Simulation summary

According to PBEsol, Y3In2Ga2AlN8 in No. 21 has a volume of 12 A^3/atom.
At the PBEsol level, hcp Au in No. 194 shows a volume of 17 A^3/atom. In the lab, it shows a volume of 17.77 Å³/atom (diffraction).
At the r2SCAN level, InGaZnO4 in No. 160 shows a volume of 12 A^3/atom.
At the SevenNet-l3i5 (machine-learned potential) level, InTiF4 in P-43m shows a volume of 31 A^3/atom.
According to PBEsol, InGaO3 in R3c has a volume of 11 A^3/atom. Experiment gives InGaO3 (P63/mmc) a volume of 11.42 Å³/atom (diffraction).
According to PBE, Sn in No. 74 has a volume of 28 A^3/atom. In experiments on Sn (I41/amd), the volume is 27.05 Å³/atom (diffraction).
According to PBEsol, PdNi3 in No. 59 has a volume of 12 A^3/atom.
At the PBEsol level, NaAgO in No. 139 shows a volume of 17 A^3/atom. As measured, it has a volume of 17.43 Å³/atom (diffraction).
According to PBE, Ta4HfNbC6 in No. 65 has a volume of 11 A^3/atom.
At the PBE level, ordered Al0.5In0.5P in No. 8 shows a volume of 23 A^3/atom.
According to PBE, HgSiN2 in No. 156 has a volume of 13 A^3/atom.
According to MACE-MPA-0+D3(BJ) (machine-learned potential), KRbSn2O3 in No. 166 has a volume of 23 A^3/atom.